Computed values

Formula; Space group; Case; Functional; Calculated band gap [eV]; measured
Ga2SeS; Pmn21; sheet, 1 layer; evGW0@PBEsol; 3.92; -
Mo4InGeC2; P-6m2, no. 187; (11-20) surface, film 4.7 angstroms in thickness; HSE06 hybrid DFT; 0.00; -
GaSe (gallium monoselenide); C2/m, no. 12; freestanding sheet, layer count 2; HSE06+D3(BJ); 2.57; GaSe (two tetralayers, P-6m2): band gap = 3.0 eV (few layers, film, 2 layers, 77 K, STS)
SrCo2PAs; I4mm; (100) surface, 5.7 Å film; HSE06 hybrid DFT; 0.00; -